{"formula": "AlIn3GeO8", "sg": "Cm", "xc": "MACE-MPA-0+D3(BJ) (machine-learned potential)", "lowest optical phonon frequency at Γ (imaginary shown as negative) [cm-1]": 48.14}
{"formula": "SrMgO2", "sg": "P4/mmm, No. 123", "xc": "PBEsol", "formation enthalpy [eV atom⁻¹]": -2.45}
{"formula": "ScMo5", "sg": "C2/m, No. 12", "xc": "AM05", "D(E) averaged from about 0.2 eV below to about 0.2 eV above EF [states/eV per atom]": 0.696}
{"formula": "Nb3Ta", "sg": "Fm-3m, No. 225", "xc": "r²SCAN", "mean atomic volume [Å^3/atom]": 18.0}
{"formula": "Al4P3Sb", "sg": "Amm2, No. 38", "case": "+1% uniaxial strain parallel to [100]", "xc": "PBEsol", "mean atomic volume [Å^3/atom]": 22.5}
{"formula": "K2CuAuO4", "sg": "Amm2, No. 38", "xc": "PBEsol", "me* [m_e]": 1.39}
{"formula": "LiMoOsIn", "sg": "F-43m, No. 216", "xc": "HSE06", "mean atomic volume [Å^3/atom]": 15.0}
{"formula": "RhPt", "sg": "I41/amd, No. 141", "xc": "HSE06", "mean atomic volume [Å^3/atom]": 14.3}
{"formula": "ScAlN2", "sg": "P3m1, No. 156", "case": "biaxially strained by -2.4% in the (0001) plane", "xc": "PET-OMAD-S (machine-learned potential)", "directionally averaged lattice thermal conductivity κL at 300 K [W/(m K)]": 68.46, "300 K lattice thermal conductivity (LTC) transverse to the c axis [W/(m K)]": 83.47, "c-axis lattice thermal conductivity at 300 K [W/(m K)]": 38.43, "direction-averaged lattice contribution to the thermal conductivity at 300 K with every element isotopically pure [W/(m K)]": 68.50}
{"formula": "MgPt4AgSb", "sg": "P4/mmm", "xc": "PBEsol", "mean atomic volume [Å^3/atom]": 17.0}
{"formula": "La2GeMoO8", "sg": "I-4, No. 82", "case": "biaxially strained by +0.8% in the (001) plane", "xc": "r²SCAN+SOC", "strain energy Es [meV atom⁻¹]": 1.243, "mean in-plane normal stress in the tension-positive convention [GPa]": 1.807}
{"formula": "3R-molybdenum disulfide", "sg": "R3m, No. 160", "case": "-1.5% uniaxial strain parallel to [11-20]", "xc": "BEEF-vdW", "lowest optical phonon frequency at Γ (imaginary shown as negative) [cm-1]": 274.0}
{"formula": "GaAlN2", "sg": "R-3m, No. 166", "case": "under +3% shear between [0001] and [1-100]", "xc": "MACE-MPA-0 (machine-learned potential)", "strain energy Es [meV atom⁻¹]": 2.637, "tangential stress [GPa]": 3.119}
{"formula": "Li7O2Cl3", "sg": "I4/mmm", "case": "at 3 GPa", "xc": "PET-OMat-S (machine-learned potential)", "mean atomic volume [Å^3/atom]": 12.1}
{"formula": "SrSc2Te4", "sg": "P2/m, No. 10", "xc": "SevenNet-0 (machine-learned potential)", "arithmetic mean of the Voigt and Reuss shear moduli [GPa]": 14.40, "aggregate Young's modulus Y (VRH) [GPa]": 37.05, "frequency of the highest optical mode at Γ in the computed cell [cm-1]": 196.1, "Poisson's ratio (Hill)": 0.287, "speed of sound (longitudinal, polycrystalline) [km/s]": 3.180, "aggregate shear-wave velocity VS [km/s]": 1.739}
{"formula": "BiMoN3", "sg": "Cmcm, No. 63", "xc": "HISS", "mean atomic volume [Å^3/atom]": 14.4}
{"formula": "Hf2V2N3", "sg": "I4/mmm, No. 139", "xc": "MACE-MPA-0 (machine-learned potential)", "mean atomic volume [Å^3/atom]": 11.7}
{"formula": "LiZn2InO4", "sg": "I-42m, No. 121", "xc": "optB88-vdW", "formation enthalpy [eV atom⁻¹]": -1.77}
{"formula": "Ba3Sn2S7", "sg": "I4/mmm, No. 139", "xc": "optB88-vdW", "formation enthalpy [eV atom⁻¹]": -1.40}
{"formula": "yttrium indium oxide", "sg": "Cm, No. 8", "lab value": "YInO3 (P63cm): static permittivity 10 (295 K, impedance spectroscopy)", "xc": "r²SCAN", "static dielectric constant κ": 19.8}
{"formula": "MgCu", "sg": "P4/mmm, No. 123", "xc": "LDA", "D(E) averaged from about 0.4 eV below to about 0.4 eV above EF [states/eV per atom]": 0.295, "intraband plasma frequency ωp (isotropic average) [eV]": 8.635, "in-plane Drude plasma frequency [eV]": 8.630, "ħω_p,c [eV]": 8.645, "direction-averaged ρλ [10⁻¹⁶ Ω m²]": 8.202, "in-plane ρλ product [10⁻¹⁶ Ω m²]": 8.196}
{"formula": "PbBr3", "sg": "C2/m, No. 12", "case": "under +2.25% shear between [100] and [010]", "xc": "evGW0@PBEsol", "theoretical lowest direct bandgap [eV]": 3.637}
{"formula": "Al7NP6", "sg": "I-4m2, No. 119", "xc": "HSE06", "theoretical VBM–CBM gap [eV]": 2.19}
{"formula": "Ge5Si3", "sg": "Cm", "case": "+2% biaxial strain in the (010) plane", "xc": "LDA", "mean atomic volume [Å^3/atom]": 22.1}